Compound & Symmetry & System & Theory & Remark & Result & experimental value \\
\hline
rhombohedral GeSb2S4 & R-3m & - & SevenNet-l3i5 (machine-learned potential) & - & E_f -0.10 eV atom⁻¹ & - \\
trigonal WMoS3Se & P3m1 & - & GFN1-xTB (tight binding) & - & volume per atom 17.7 Å3/atom & - \\
SnSeTe & - & two-dimensional crystal, +2.4% equibiaxial in-plane strain & LDA & without LO-TO splitting & highest-frequency Γ mode without LO–TO splitting 213 1/cm & - \\
TiS2 & - & sheet, on the lattice of VS2 & PBEsol & - & mean NN distance 2.365 Å; thickness between the outermost atoms 3.056 Å; avg. NN distance at the Ti site (6 neighbors) 2.365 Å & - \\
monoclinic FePt3B4 & Pm & - & PET-OMat-S (machine-learned potential) & - & volume per atom 10.2 Å3/atom & - \\
hexagonal Co2AgAl & P-6m2 & - & SevenNet-0 (machine-learned potential) & - & isotropic shear modulus μ (Hill approximation) 44.68 GPa; polycrystalline Young's modulus (Hill) 118.9 GPa; stiffness matrix element C11 200.2 GPa; stiffness matrix element C12 135.5 GPa; stiffness matrix element C13 58.49 GPa; stiffness matrix element C33 173.8 GPa & - \\
orthorhombic TiWCu6 & Pmm2 & - & PBEsol & - & volume per atom 12.5 Å3/atom & - \\
tetragonal Cu2S & P43212 & +1% axial strain in the [110] direction & PBEsol & doubtful & reciprocal of the direction-averaged inverse hole effective mass 0.944 m_e & Cu2S (P21/c): hole mass = 1.82 m_e (2.2e+19 carriers per cm³, 300 K, undoped) \\
trigonal ordered Ta0.5Nb0.5P & P3m1 & - & r2SCAN & doubtful & DOS near E_F (about ±0.2 eV) 0.411 states/eV per atom & - \\
monoclinic FeCl2 & C2/m & - & PBE & not the ground state & magnetic moment 0.00 Bohr magnetons per atom & FeCl2 (R-3m): saturation moment per atom = 1.467 μB (single crystal, in a saturating field, 4.2 K, saturation magnetisation above the metamagnetic transition) \\
B2NP & Amm2 & - & r²SCAN+D3(BJ) & - & volume per atom 12.5 Å3/atom & - \\
trigonal AuIn2 & P-3m1 & - & PBE & - & calculated bandgap 0.00 eV & AuIn2 (Fm-3m): band gap = 0 eV (a metal, no gap) \\